{"formula": "tetragonal ordered Hf0.5Zr0.5O2", "sg": "I4_1/a", "xc": "PW91", "remark": "doubtful: it includes the strain energy of another functional's geometry", "formation enthalpy [eV per atom]": -3.56}
{"formula": "tetragonal LaLuAl2O6", "sg": "I-42m", "case": "+1% biaxial strain in the (001) plane", "xc": "PBEsol", "atomic volume [Å^3/atom]": 10.5}
{"formula": "rhombohedral Li2CdSnGe2", "sg": "R3m", "xc": "MACE-MPA-0 (machine-learned potential)", "atomic volume [Å^3/atom]": 21.6}
{"formula": "InGa3Al2P6", "sg": "Pm", "xc": "HSE06@PBE", "calculated minimum direct energy gap [eV]": 2.243}
{"formula": "orthorhombic Ti2Hf3Nb2C7", "sg": "Imm2", "case": "at 5 GPa", "xc": "PBEsol", "atomic volume [Å^3/atom]": 11.0}
{"formula": "orthorhombic ordered Ta0.5Nb0.5W", "sg": "Pmmm", "xc": "PET-MAD-S 1.6 (machine-learned potential)", "K0 [GPa]": 183}
{"formula": "tetragonal PbMgCdSn2S5", "sg": "I4mm", "xc": "PBE", "formation enthalpy [eV per atom]": -0.62}
{"formula": "monoclinic Ge2Bi2S5", "sg": "Cm", "xc": "LDA", "average electron effective mass [m0]": 0.19}
{"formula": "tetragonal SnPbGe2", "sg": "P-4m2", "case": "-1% biaxial strain in the (110) plane", "xc": "optB86b-vdW", "remark": "doubtful", "N(E) within ~0.2 eV of EF [states/eV per atom]": 0.128}
{"formula": "orthorhombic MgCd2SnO4", "sg": "Amm2", "case": "-1% uniaxial strain along [010]", "xc": "r2SCAN+D3(BJ)", "atomic volume [Å^3/atom]": 14.8}
{"formula": "monoclinic ordered In0.4Al0.6As", "sg": "C2", "case": "-1% biaxial strain in the (001) plane", "xc": "SevenNet-l3i5+D3(BJ) (machine-learned potential)", "elastic strain energy [meV atom⁻¹]": 1.509, "mean in-plane normal stress in the tension-positive convention [GPa]": -0.959}
{"formula": "shandite Ni3Sn2S2", "case": "+0.5% biaxial strain in the (10-10) plane", "xc": "rev-vdW-DF2", "N(E) within ~0.2 eV of EF [states/eV per atom]": 0.507}
{"formula": "GaTe", "case": "sheet, on the lattice of GaSe", "xc": "r2SCAN", "electron affinity (EA) [eV]": 3.47}
{"formula": "hexagonal WSnS4", "sg": "P-6m2", "xc": "rev-vdW-DF2", "unit-cell parameter a [Å]": 3.379, "cell length c [Å]": 12.17, "mass density [g cm⁻³]": 5.945, "mean nearest-neighbour (NN) spacing [Å]": 2.511}
{"formula": "monoclinic ordered Sn0.25Ge0.75S", "sg": "Cm", "xc": "PBEsol", "average distance from the S site to its 6 nearest neighbors [Å]": 2.733}
{"formula": "trigonal CdCl2", "sg": "P-3m1", "lab value": "CdCl2 (R-3m): band gap = 6.4 eV (single crystal, near-normal-incidence reflectance)", "xc": "PBE0@PBE", "calculated minimum direct energy gap [eV]": 5.665}
{"formula": "rhombohedral Mg2CaHgS4", "sg": "R3m", "xc": "r2SCAN", "calculated minimum direct energy gap [eV]": 2.009}
{"formula": "rhombohedral LaYGeI2", "sg": "R3m", "case": "+1% biaxial strain in the (0001) plane", "xc": "PET-OMAD-S+D3(BJ) (machine-learned potential)", "elastic strain energy [meV atom⁻¹]": 1.135, "mean in-plane normal stress in the tension-positive convention [GPa]": 0.565}
{"formula": "GeGaSbSe4", "case": "2D slab", "xc": "PBEsol", "electron affinity (EA) [eV]": 4.83}
{"formula": "monoclinic Rb3Ge3Br2ClI6", "sg": "Cm", "case": "-0.75% biaxial strain in the (001) plane", "xc": "PBE", "average electron effective mass [m0]": 0.08}
{"formula": "BiSbSe2Te", "case": "2D slab, +1% biaxial strain in its plane", "xc": "PBEsol", "elastic strain energy [meV atom⁻¹]": 1.263, "average in-plane stress (tensile positive) [N/m]": 0.786}
{"formula": "orthorhombic ordered PbZr0.5Ti0.5O3", "sg": "Pmm2", "case": "+3.38% shear strain between [100] and [001]", "xc": "PBE", "elastic strain energy [meV atom⁻¹]": 0.521, "shear stress [GPa]": 0.678}
{"formula": "trigonal Ag2InScO4", "sg": "P-3m1", "xc": "MACE-MPA-0 (machine-learned potential)", "elastic tensor component C44 [GPa]": 13.20}
{"formula": "tetragonal perovskite SrRuO3", "sg": "I4/mcm", "case": "+1.5% biaxial strain in the (001) plane, other dimensions held", "xc": "PET-OMat-S (machine-learned potential)", "elastic strain energy [meV atom⁻¹]": 5.765, "mean in-plane normal stress in the tension-positive convention [GPa]": 4.778}